In the lab, Fe3O4 (Fd-3m) shows a formation enthalpy of -1118.4 kJ/mol. Within r2SCAN+D4, magnetite (triiron tetraoxide) is found to have an E_f of -1.69 eV per atom.
Within vdW-DF2, Pt1 Te1 [No. 166] is found to have an E_f of -0.32 eV per atom.
NaCl-type ytterbium(III) phosphide was studied in optB88-vdW, where its E_f equals -1.29 eV per atom.
Experimentally, Ga1 Pd1 (P213) has a formation enthalpy of -143.2 kJ/mol (powder, direct synthesis calorimetry). Within r2SCANh, Ga1 Pd1 [No. 198] is found to have an E_f of -0.72 eV per atom.
In experiments on TiCl2 (P-3m1), the formation enthalpy is -513.8 kJ/mol, or -1.775 eV/atom (298 K). Within rev-vdW-DF2, CdI2-type titanium(II) chloride is found to have an E_f of -1.62 eV per atom.
B20 iron monogermanide was studied in GGA-PBEsol, where its E_f equals -0.18 eV per atom.
Experimentally, SmRh2 (Fd-3m) has a formation enthalpy of -0.6789 eV/atom (direct synthesis calorimetry at 1273 K). C15 SmRh₂ was studied in SCAN, where its E_f equals -0.78 eV per atom.
In the lab, YMg (Pm-3m) shows a formation enthalpy of -25.2 kJ/mol (powder). Within GGA-PBEsol, B2 YMg is found to have an E_f of -0.10 eV per atom.
Within SCAN, Ca5(BO3)3F [Cm] is found to have an E_f of -3.26 eV per atom.
Br2 Hg3 Se2 [No. 12] was studied in AM05, where its E_f equals -0.37 eV per atom.
Within rev-vdW-DF2, Cs1 O12 Se2 Ta3 [No. 164] is found to have an E_f of -2.25 eV per atom.
As measured, Li2CO3 (C2/c) has a formation enthalpy of -1215.9 kJ/mol, or -2.1003 eV/atom (298 K). monoclinic dilithium carbonate was studied in PET-MAD (a learned potential that was trained on r2SCAN), at its own relaxed structure and not DFT's, where its E_f equals -2.03 eV per atom.
Cl1 F6 Na3 Sn2 [No. 167] was studied in r2SCAN+rVV10, corrected for spin-orbit coupling, where its E_f equals -2.60 eV per atom.
Within r2SCAN+D3, Hg3 Te4 Tl2 [No. 15] is found to have an E_f of -0.25 eV per atom.
Experimentally, CuI (F-43m) has a formation enthalpy of -67.8 kJ/mol (298.15 K). gamma-copper monoiodide was studied in SCAN, where its E_f equals -0.14 eV per atom.
In the lab, LiOH (P4/nmm) shows a formation enthalpy of -487.23 kJ/mol (298 K). LiOH [P4/nmm] was studied in LAK, where its E_f equals -1.67 eV per atom.
CaZnOS [P63mc] was studied in revTPSS, where its E_f equals -1.87 eV per atom.
Within vdW-DF3-opt2, LuNiC2 [Amm2] is found to have an E_f of -0.38 eV per atom.
When Sm2O3 (C2/m) is measured, the formation enthalpy is -1815 kJ/mol (B-type). Within GGA-PBE, Sm₂O₃ (samarium sesquioxide) [No. 12] is found to have an E_f of -3.38 eV per atom.
Within r2SCANh, Cu3 K3 S7 Th2 [No. 63] is found to have an E_f of -1.58 eV per atom.
When Sr2TiO4 (I4/mmm) is measured, the formation enthalpy is -2288 kJ/mol (298 K, Kubaschewski's thermochemical tables). Within PET-OMATPES (a learned potential that was trained on r2SCAN), at its own relaxed structure and not DFT's, Ruddlesden-Popper Sr2TiO4 [I4/mmm] is found to have an E_f of -3.33 eV per atom.
Experiment gives Ge3 Lu5 (P63/mcm) a formation enthalpy of -744.8 kJ/mol (298.15 K). Ge3 Lu5 [No. 193] was studied in revPBE, where its E_f equals -0.75 eV per atom.
Within optB88-vdW, Ba1 Hg1 Se2 [No. 26] is found to have an E_f of -1.21 eV per atom.
Cs1 La1 O12 P4 [No. 4] was studied in r²SCAN, where its E_f equals -2.63 eV per atom.